According to HSE06+D3(BJ), Ta2PtTe6 (C2/m, No. 12) (remark: doubtful: it includes the strain energy of another functional's geometry) has an E_f of -0.41 eV atom⁻¹.

According to DFT (LDA), Al2GaSe3 (C2/m, No. 12) (remark: doubtful: it includes the strain energy of another functional's geometry) has an E_f of -0.63 eV atom⁻¹.

According to MACE-MPA-0 (machine-learned potential), In4NPAs2 (P-4m2, No. 115) has an E_f of -0.07 eV atom⁻¹.

At the SevenNet-l3i5 (machine-learned potential) level, Li6AuCu3 (C2, No. 5) shows an E_f of -0.15 eV atom⁻¹.

At the AM05 level, ordered Sr0.8Ba0.2O (I4/m, No. 87) (remark: doubtful: it includes the strain energy of another functional's geometry) shows an E_f of -2.64 eV atom⁻¹.

At the SCAN level, Mg2CuAlTe4 (I-42m) (remark: doubtful: it includes the strain energy of another functional's geometry) shows an E_f of -0.66 eV atom⁻¹.

At the DFT-HSE06 level, Y2Cu4Pb5 (I4/mmm) shows an E_f of -0.18 eV atom⁻¹.

At the GAM level, PtMoNb2 (P4/mmm, No. 123) shows an E_f of -0.23 eV atom⁻¹.

At the DFT (LDA) level, Al5Ni2Co2Ru (R3m, No. 160) (remark: doubtful: it includes the strain energy of another functional's geometry) shows an E_f of -0.67 eV atom⁻¹.

According to DFT-HSE06, SnNa2I4 (Cmmm, No. 65) (remark: doubtful: it includes the strain energy of another functional's geometry) has an E_f of -1.10 eV atom⁻¹.

According to r2SCAN-L, kesterite-type SnZnCu2S4 (remark: doubtful: it includes the strain energy of another functional's geometry) has an E_f of -0.56 eV atom⁻¹. As measured, it has a formation enthalpy of -468 kJ/mol (at 298 K, by reaction calorimetry from simple sulphides).

According to PET-OMat-S (machine-learned potential), Ni2Ge3 (C2/c) has an E_f of -0.14 eV atom⁻¹.

According to DFT-HSE06, Nb2Ta6Hf (P-3m1, No. 164) (remark: doubtful: it includes the strain energy of another functional's geometry) has an E_f of 0.04 eV atom⁻¹.

At the vdW-DF-cx level, WTaSi4 (P4/nmm, No. 129) (remark: doubtful: it includes the strain energy of another functional's geometry) shows an E_f of -0.42 eV atom⁻¹.

At the MACE-MPA-0 (machine-learned potential) level, ordered PbAl0.5Ga0.5SnH (P3m1, No. 156) shows an E_f of 0.15 eV atom⁻¹.

At the DFT-r2SCAN level, GdPtPO (P4/nmm) shows an E_f of -2.02 eV atom⁻¹.

At the r2SCAN+D3(BJ) level, Al3Pd2Y (P6/mmm, No. 191) shows an E_f of -0.91 eV atom⁻¹.

At the PET-OMat-S (machine-learned potential) level, AlMoCo7Ta3 (P3m1, No. 156) shows an E_f of -0.22 eV atom⁻¹.

According to MACE-MPA-0 (machine-learned potential), Ni5Co4Fe3 (P4/mmm, No. 123) has an E_f of -0.04 eV atom⁻¹.

At the PET-OMat-S (machine-learned potential) level, FeRuNaP2 (I-4m2, No. 119) shows an E_f of -0.54 eV atom⁻¹.

According to MACE-MPA-0 (machine-learned potential), NbHfPb2O6 (P4/mmm, No. 123) has an E_f of -2.39 eV atom⁻¹.

At the GAM level, ZnGe2O5 (C2/c, No. 15) (remark: doubtful: it includes the strain energy of another functional's geometry) shows an E_f of -1.43 eV atom⁻¹.

At the r2SCAN-L level, Sn7C7Si2 (P3m1) (remark: doubtful: it includes the strain energy of another functional's geometry) shows an E_f of 1.00 eV atom⁻¹.

At the DFT-r2SCAN level, CrW4Nb2Ta (R-3m, No. 166) shows an E_f of 0.04 eV atom⁻¹.

At the SCAN level, AlZr4Mg3 (P4/mmm, No. 123) (remark: doubtful: it includes the strain energy of another functional's geometry) shows an E_f of -0.05 eV atom⁻¹.

According to DFT-PBEsol, CrRu2Ni9 (P4/mmm) has an E_f of 0.11 eV atom⁻¹.

According to PET-OMat-S+D3(BJ) (machine-learned potential), ordered HgS0.25Se0.75 (Pmm2, No. 25) has an E_f of -0.16 eV atom⁻¹.

According to DFT-PBEsol, Cu3AsS4 (P-43m, No. 215) has an E_f of -0.23 eV atom⁻¹. As measured, Cu3AsS4 (phase not stated) has a formation enthalpy of -172.2 kJ/mol, or -0.2231 eV/atom (298 K, EMF).

According to DFT-PBEsol, Y4Ce4Ba (I4/mmm, No. 139) has an E_f of 0.20 eV atom⁻¹.

According to MS-PBEl, TaCs2Cl6 (P-3m1, No. 164) has an E_f of -1.62 eV atom⁻¹. In the lab, TaCs2Cl6 (Fm-3m) shows a formation enthalpy of -1711 kJ/mol (single crystal, 298 K).

According to SevenNet-l3i5 (machine-learned potential), Bi4Zn5Sr (P-3m1, No. 164) has an E_f of -0.09 eV atom⁻¹.

According to RPA@r2SCAN, CdPt2Sc (Fm-3m, No. 225) has an E_f of -0.88 eV atom⁻¹.